Calculations on Eu2HfO4 in Cmce with r²SCAN+U, with Eu²⁺ and U = 5 eV yield a band gap with the 4f electrons by r2SCAN+U of 2.09 eV.
With r2SCAN meta-GGA, we obtain for BaBiBS4 in C2/m an electronic permittivity by r2SCAN of 5.82.
Calculations on cubic cobalt aluminate in Fd-3m with r2SCAN meta-GGA yield a largest atomic moment of 2.43 μB, a magnetisation of 0.00 T and a lead of parallel spins over the best other order of -17 meV per magnetic atom. Measurements on it find an ordered moment of 1.9 μB (spinel, for Co, 3 K, neutron powder diffraction).
Calculations on tetragonal WMoF6 in P4/mmm with r²SCAN+U yield a lead of parallel spins over the best other order of -103 meV per magnetic atom.